DFT results

Formula & Symmetry & System & measured & Theory & V/N [Å3/atom] \\
\hline
AlAsIn2Sb2 & I-4m2 & - & - & r²SCAN & 31.0 \\
B11 AgTi & P4/nmm & - & AgTi (P4/mmm): volume 17.17 Å³/atom (diffraction) & PBE & 17.5 \\
AgMg4Pd3Sb4 & P-43m & - & - & PBEsol & 21.0 \\
NRuW & P4/nmm & - & - & LDA & 11.1 \\
C2SiTi & P-4m2 & - & - & PBEsol & 11.6 \\
HgO2Sr & R-3m & +0.75% biaxial strain parallel to (0001) & unstrained HgO2Sr (P3221): volume 20.14 Å³/atom (diffraction) & PBEsol & 20.1 \\
In3GaN4 & R-3m & - & - & r²SCAN & 11.9 \\
CsCl-type RuTi & - & - & volume 14.42 Å³/atom (diffraction) & MACE-MPA-0 (machine-learned potential) & 14.6 \\
MgPb3Se4 & Pm-3m & - & - & PET-OMAD-S (machine-learned potential) & 26.8 \\
C15 HfW2 & Fd-3m & uniaxially strained by +1% along [111] & unstrained HfW2 (Fd-3m): volume 18.28 Å³/atom (diffraction) & PET-OMAD-S (machine-learned potential) & 18.0 \\
fcc hafnium & - & - & Hf (P63/mmc): volume 22.38 Å³/atom (diffraction) & optB86b-vdW & 21.9 \\
Cu3Au-type Ir3Zr & - & - & volume 15.33 Å³/atom (diffraction) & SCAN & 15.0 \\
Al2GaNP2 & P3m1 & -1.5% biaxial strain parallel to (0001) & - & r²SCAN & 16.5 \\
GaN2Sc & P3m1 & under 10 GPa & - & PET-OMat-S (machine-learned potential) & 12.4 \\
Nb2TaTi & P4mm & - & - & PET-OMat-S (machine-learned potential) & 18.0 \\
CdMgSe2 & P3m1 & - & - & PET-OMAD-S (machine-learned potential) & 27.2 \\